| crystal | space group | system | functional | remark | result | observed |
|---|---|---|---|---|---|---|
| Be4CdTe5 | #156 | - | PET-MAD-S 1.6 (machine-learned potential) | - | bulk modulus B0 50 GPa | - |
| LaCrH6 | #166 | - | optB86b-vdW | not the ground state | enthalpy of formation -0.21 eV atom⁻¹ | - |
| C3H6NSb | #15 | pressure: 4 GPa | r2SCAN+D3(BJ) | - | maximum first-shell H–neighbour separation r_max 1.085 Å; ΔV/V0 -18.12 % | - |
| Ba2Pd2TeSeO12 | #5 | - | TASK | - | calculated Eg^dir 2.092 eV | - |
| La2YScO6 | #14 | under biaxial strain of +0.8% in the (001) plane | HSE06 | - | V/N 14.3 Å³/atom | - |
| CuGeSiP3 | #8 | - | r²SCAN | - | V/N 18.5 Å³/atom | - |
| Mg4NiSTe4 | #82 | - | r²SCAN | - | V/N 29.6 Å³/atom | - |
| Sc2TiN3 | #65 | - | SevenNet-0 (machine-learned potential) | - | enthalpy of formation -1.89 eV atom⁻¹ | - |
| Pt3Au3NiSn | #38 | - | r²SCAN | - | max. atomic spin moment ms 0.900 μ_B | - |
| Ag3Cu3Sn2 | #47 | - | PBEsol | - | enthalpy of formation 0.06 eV atom⁻¹ | - |
| Mn2Ni2Au | P4/mbm | - | r²SCAN | - | net magnetic moment μ 1.73 μB/atom | - |
| Sn8TeO7 | Cm | - | r2SCAN+rVV10 | - | D_calc 5.482 g/cm³; average nearest-neighbor distance ⟨dNN⟩ 2.167 Å; cell parameter a 9.823 Å; cell length b 6.763 Å; unit-cell edge length c 11.18 Å; conventional-cell β 104.0 degrees | - |
| rock-salt GaTe | - | - | LDA | - | bulk modulus B0 62 GPa | GaTe (C2/m): bulk modulus = 36.1 GPa (high-pressure diffraction) |
| Cd2BiPS6 | Cmc21 | - | HSE06 | - | calculated band gap 1.94 eV | - |
| Cu4Si | #87 | - | PET-OMat-S (machine-learned potential) | - | lowest ω_opt(Γ) (< 0 if imaginary) 116.2 cm⁻¹ | - |
| Ti4N3 | #139 | - | rev-vdW-DF2 | - | V/N 10.7 Å³/atom | - |
| A15 Ta3Au | #223 | under uniaxial strain of -1.2% in the [110] direction | r²SCAN | - | D_calc 17.37 g/cm³; average nearest-neighbor distance ⟨dNN⟩ 2.679 Å; shortest bond length from Ta to its first coordination sphere 2.602 Å; maximum first-shell Ta–neighbour separation r_max 3.224 Å; mean ε_trans 0.467 % | - |
| PbHg5S2Te4 | #156 | - | r²SCAN | without LO-TO splitting | highest phonon wavenumber at q = 0 (without LO–TO splitting) 240 cm⁻¹ | - |
| Pb2HFBr2 | P-4m2 | - | PET-MAD-S 1.6 (machine-learned potential) | doubtful: it relaxed to a cell whose proportions differ from the given one's by over 8% | enthalpy of formation -1.15 eV atom⁻¹ | - |
| GdTlS2 | #166 | - | MS-B86bl | - | enthalpy of formation -1.45 eV atom⁻¹ | - |
| YScC3N6 | Cm | - | r²SCAN | - | optical absorption threshold at 10 per micron 3.454 eV; optical reflectance for 589 nm light 17.12 %; refractive index n (λ = 589 nm) 2.412; extinction coefficient at 589 nm 0.000; refractive index n (λ = 193 nm) 1.970; extinction coefficient at 193 nm 1.006 | - |
| BaTiS4 | #15 | biaxially strained by +2% in the (100) plane, cell otherwise fixed | GLLB-SC | - | calculated band gap 2.44 eV | - |
| AgGaTe2 | I-42d | - | PBEsol | - | bulk modulus B0 50 GPa | bulk modulus = 41.2 GPa (by x-ray diffraction under pressure, on a powder) |
| SbCl5 | #14 | pressure: 2 GPa | vdW-DF3-opt2 | - | conduction-band effective mass 0.74 m₀ | - |
| RhCuF6 | #8 | - | rVV10 | doubtful | calculated band gap 0.00 eV | - |
| MnIn2Al6 | #190 | - | SevenNet-l3i5 (machine-learned potential) | - | lowest ω_opt(Γ) (< 0 if imaginary) 26.34 cm⁻¹ | - |
| Sr2GaSiP | #11 | - | HSEsol | - | calculated band gap 0.42 eV | - |
| Hf3ZrCN2 | #160 | +4.5% strain along the [11-20] axis, no transverse cell relaxation | r²SCAN | - | near-Fermi-level density of states (DOS, window half-width ≈ 0.2 eV) 0.446 states/eV per atom | - |
| K2CdSnI6 | R3 | +2% biaxial strain in the (0001) plane, other dimensions held | MGGAC | - | harmonic mean of the directional hole effective masses 0.999 m₀ | - |
| CuFe5Se8 | F-43m | - | PBEsol+SOC | doubtful | net magnetic moment μ 0.20 μB/atom | - |
| Zn8Ge | #139 | - | HSE06 | - | near-Fermi-level density of states (DOS, window half-width ≈ 0.2 eV) 0.255 states/eV per atom | - |
| C18H19Br2FeN6O3S2 | #9 | - | rVV10 | - | D_calc 1.885 g/cm³; average nearest-neighbor distance ⟨dNN⟩ 1.220 Å; cell parameter a 8.728 Å; cell length b 22.86 Å; unit-cell edge length c 11.44 Å; conventional-cell β 91.84 degrees | - |